DFT results

MoTaGe2Si2 in I41md
functional: PBE
calculated band gap Eg: 0.00 eV

NiRuSi2 in P21
functional: PBEsol
isotropic shear modulus μ (Hill approximation): 104.8 GPa
polycrystalline Young's modulus (Hill): 273.4 GPa
Poisson's ratio (Hill): 0.304
isotropic aggregate VP: 7.047 km/s
transverse wave speed cT in a polycrystalline solid: 3.740 km/s
Debye temperature from elastic constants: 544.1 K

CuAl in C2/m
functional: PBE
mean density of states in a window of roughly ±0.2 eV centred on EF: 0.306 states/eV per atom
average vF: 9.656 10⁵ m/s

CoNiSi2, (110) film, about 9 Å thick ({110} on the underlying tetragonal axes)
functional: PBEsol
E_vac − EF: 4.98 eV

NiFe2Mn in P4/mmm, (110)-oriented surface, 3.4 Å film
functional: MEAM (force field)
surface energy σ: 1.98 J/m^2

hexagonal close-packed Ir, (0001)-oriented surface, 6.7 Å film
functional: CHGNet 0.3.0 (machine-learned potential)
surface energy σ: 1.74 J/m^2

dhcp Ag, Co at a substitutional site (site 1 of 2), 1 in 36
functional: PET-OMat-S (machine-learned potential)
substitution energy: 1.40 eV

In3AsSb2 in I-4m2, (100)-oriented surface, 9.1 Å film
functional: LDA
electron affinity: 4.25 eV

Bi2Cs3Br9 perovskite
functional: PBEsol
a-axis lattice constant: 7.911 Å
c-axis lattice parameter: 9.811 Å
density: 4.796 g/cc
average nearest-neighbor distance ⟨dNN⟩: 3.034 Å
average bond length from Bi to its 6 closest atoms: 2.842 Å
lab value: a = 7.967, c = 9.842 Å (layered vacancy-ordered perovskite, 300 K, powder XRD), density 4.65 g/cm³

Ge3C in R3m, (11-20)-oriented surface, 7.1 Å film
functional: LDA
mean density of states in a window of roughly ±0.2 eV centred on EF: 0.257 states/eV per atom

NiFe in Pm-3m
functional: LDA
mean density of states in a window of roughly ±0.4 eV centred on EF: 1.548 states/eV per atom
spin polarisation of the electronic states near the Fermi level: -73.23 %
largest local spin magnetic moment μ_spin: 2.517 Bohr magnetons
lab value: NiFe (alloy, Fm-3m): ordered moment 2.6 μB (for Fe, neutron diffuse scattering)

GaAs, neutral native As interstitial, 32-atom cell
functional: PBEsol
largest local spin magnetic moment μ_spin: 0.104 Bohr magnetons

Nb, (001) film, about 12 Å thick
functional: r2SCAN+rVV10
mean density of states in a window of roughly ±0.2 eV centred on EF: 1.206 states/eV per atom

GaAl5Sb4As2 in Pm
functional: PET-MAD-S 1.6 (machine-learned potential)
isotropic aggregate VP: 4.770 km/s
transverse wave speed cT in a polycrystalline solid: 2.720 km/s
Debye temperature from elastic constants: 299.7 K

gamma-GaSe in R3m, neutral Se-on-Ga antisite defect (site 2 of 2), under -1% of biaxial strain in the (0001) plane, 28-atom cell
functional: r2SCAN+D3(BJ)
remark: doubtful: the moment doesn't fit the electron count, so bands are partly filled on this k-mesh
calculated width of the largest electronic gap close to EF: 0.986 eV
calculated electronic gap between occupied and empty levels: 0.000 eV
lab value: undoped GaSe (R3m): band gap 2.01 eV (295 K, photoluminescence peak)

TlSbPBr in R3m
functional: PBEsol
remark: without LO-TO splitting
maximum zone-center phonon frequency (no LO-TO splitting): 282 1/cm

AlBNP in P-6m2, Ti substituting for Al, under +1.5% of biaxial strain in the (0001) plane (on the ordered crystal's own axes), 12.5% Ti
functional: LDA
calculated width of the largest electronic gap close to EF: 0.517 eV
calculated electronic gap between occupied and empty levels: 0.000 eV

LiC in Immm, Mg on the Li site, 1 in 16
functional: optB86b-vdW
calculated width of the largest electronic gap close to EF: 3.079 eV
calculated electronic gap between occupied and empty levels: 0.000 eV

PbSnSeTe in R3m, (11-20) surface, 6.6 Å film
functional: LDA
E_vac − E_VBM: 4.68 eV

V2H in I41/amd
functional: LDA
mean density of states in a window of roughly ±0.4 eV centred on EF: 0.692 states/eV per atom

Si3H, sheet, with F for the outermost H
functional: r2SCAN
E_vac − E_VBM: 6.90 eV

Ta4HfC5 in C2/m, (100)-oriented surface, 18.2 Å film
functional: PET-OMAD-S (machine-learned potential)
surface energy σ: 3.89 J/m^2

TiZrHfN3 in P3m1, W on the Zr site, 1 in 4
functional: PBEsol
substitution energy: 3.60 eV

SnHfS4 in Imma, neutral Hf-on-Sn antisite defect, 24-atom cell, from the pure elements
functional: r2SCAN
formation energy: -4.17 eV

SnSi5C6 in P3m1, neutral C-on-Si antisite defect (site 3 of 5), 48-atom cell
functional: LDA
calculated width of the largest electronic gap close to EF: 0.743 eV
calculated electronic gap between occupied and empty levels: 0.743 eV

ordered PbSe0.5Te0.5 in P-1, (001)-oriented surface, 21.8 Å film
functional: HSE06@PBE
E_vac − E_VBM: 4.35 eV

B4 MgO, (11-20)-oriented surface, 9.9 Å film
functional: HSE06@PBE
E_vac − E_VBM: 7.00 eV
lab value: MgO (Fm-3m): ionisation energy 9.1 eV (UPS)

ZrTiO4 in I-4m2, (100) surface, 3.9 Å film
functional: PBEsol
electron affinity: 3.64 eV

MoAs2 in I4/mmm, neutral As vacancy, 27-atom cell
functional: PBE+D3(BJ)
average outward displacement of the defect's nearest neighbors: -0.098 Å
max. displacement of host atoms: 1.303 Å

rutile GeO2, (101)-oriented surface, 9.7 Å film
functional: PBEsol
surface energy σ: 1.61 J/m^2

BiSbTe3, sheet
functional: RPBE
remark: doubtful
electron affinity: 4.18 eV

SnPt2S2Se4, sheet
functional: MACE-MPA-0+D3(BJ) (machine-learned potential)
heat of formation: -0.30 eV per atom